PBE gives Ga4Al3P3As4 (R3m) a computed min. direct gap of 0.955 eV.

GFN1-xTB (tight binding) predicts that WMo3S8 (Imm2) (remark: doubtful: it relaxed to a cell whose proportions differ from the given one's by over 8%) has a direction-averaged hole mass m_h (harmonic mean) of 0.952 m₀, a G_Hill of 27.93 GPa and a modulus of elasticity (Hill average) of 71.82 GPa.

HSEsol gives a sheet of Sn2TeSSe2 (-0.75% biaxial strain in its plane) a computed electronic band gap of 0.00 eV.

SevenNet-l3i5 (machine-learned potential) gives GaAlNAs (P3m1) (-1% biaxial strain in the (0001) plane) a total energy per atom referenced to zero strain of 1.047 meV atom⁻¹ and an average of the two in-plane principal stresses (tension taken as positive) of -0.999 GPa.

PBE gives Sc2CO (P3m1) (on the lattice of Ga2CO) a computed min. direct gap of 1.332 eV.

r²SCAN+D3(BJ)-ATM gives MgZnO2 (C2/m) (at 5 GPa) a computed min. direct gap of 3.367 eV. When MgZnO2 (alloy, P63mc) is measured, the band gap is 4.5 eV (film).

rev-vdW-DF2 predicts that chromic bromide (CrBr3) (R-3) (uniaxially strained by -1.5% along [1-100]) has a highest spin moment of any atom of 2.900 Bohr magnetons, a total energy per atom referenced to zero strain of 1.098 meV atom⁻¹ and a uniaxial stress (tension positive) of -0.849 GPa. Experiment gives unstrained CrBr3 (rhombohedral BiI3 type, R-3) an ordered moment of 2.83 μB (for Cr, polarized neutron diffraction).

PBE predicts that elpasolite-type Cs2AgInF6 has an average electron effective mass of 0.44 m₀.

PBE gives YSc2N3 (C2/m) (44% unlike-species pairs, C2/m ordering) a calculated density of 4.882 g/cc, an average nearest-neighbor distance of 2.289 angstrom, a unit-cell parameter a of 17.06 angstrom, a lattice parameter b of 3.284 angstrom, a c of 5.689 angstrom and a β angle of the conventional unit cell of 109.5 deg.

r2SCAN gives barium indium tantalate (Ba2InTaO6) (P4/mmm) a formation enthalpy of -2.91 eV/atom.

PBEsol predicts that Al3P2As (P3m1) (remark: without LO-TO splitting) has a highest phonon wavenumber at q = 0 (without LO–TO splitting) of 434 cm⁻¹.

r2SCAN gives Au3Cu (Pm-3m) (uniaxially strained by +2% along [001]) a lowest zone-center optical phonon frequency (negative if imaginary) of 75.89 cm⁻¹.

r2SCAN predicts that YSc2InN4 (P2/m) has a volume per atom of 12.6 Å³/atom.

SevenNet-0 (machine-learned potential) predicts that In2GaAlS6 (Cm) has a formation enthalpy of -0.62 eV/atom.

PBEsol+D3 predicts that Mg2CdZn2O5 (R3m) (20% unlike-species pairs, R3m ordering) (remark: doubtful: it includes the strain energy of another functional's geometry) has an E_rel (reference: R3m ordering, 40% unlike pairs) of -3.220 meV atom⁻¹.

LDA gives Pb2FeNbO6 (P4/mmm) (uniaxially strained by +0.8% along [001]) a near-Fermi-level density of states (DOS, window half-width ≈ 0.2 eV) of 0.319 states/eV per atom, a spin polarization near the Fermi level of -47.51 % and a highest spin moment of any atom of 2.900 Bohr magnetons. Experimentally, unstrained PbFe0.5Nb0.5O3 (alloy, rhombohedral perovskite, R3) has an ordered moment of 0.8 μB (polycrystal, for Fe, 77 K, neutron diffraction).

rigid-ion Morse (force field) gives Mg4GeSiO8 (P3m1) a G_Hill of 49.33 GPa, a modulus of elasticity (Hill average) of 128.7 GPa, a C11 of 145.8 GPa, a C12 of 80.87 GPa, a C13 of 64.84 GPa and a C33 of 311.9 GPa.

r2SCAN gives a two-dimensional crystal of SnSSe (remark: doubtful) an electron affinity of 5.44 eV.

revPBE predicts that orthorhombic perovskite barium metatitanate ((100)-plane biaxial strain: -2.4%) has a lowest zone-center optical phonon frequency (negative if imaginary) of -189.8 cm⁻¹.

r2SCAN gives Hf4CN3 (R-3m) a formation enthalpy of -1.82 eV/atom.

PET-MAD-S 1.6 (machine-learned potential) predicts that rocksalt germanium carbide (Fm-3m) (remark: doubtful: it includes the strain energy of another functional's geometry) has a ΔE (vs. P63/mmc phase) of 477.8 meV atom⁻¹.

PBE predicts that a sheet of Mo2S3Se (+1% biaxial strain in its plane) has a direction-averaged hole mass m_h (harmonic mean) of 2.695 m₀, a total energy per atom referenced to zero strain of 2.517 meV atom⁻¹ and an average in-plane stress σ_2D (+ tensile, − compressive) of 1.493 N/m.

PBEsol predicts that LiAlO2 (P3m1) has a formation enthalpy of -2.54 eV/atom. Experimentally, LiAlO2 (phase not stated) has a formation enthalpy of -1188.7 kJ/mol (298 K).

r2SCAN gives thorium titanate (ThTi2O6) (C2/m) (uniaxially strained by +3% along [001]) a volume per atom of 13.1 Å³/atom. In the lab, unstrained ThTi2O6 (C2/m) shows a volume of 12.84 Å³/atom (diffraction).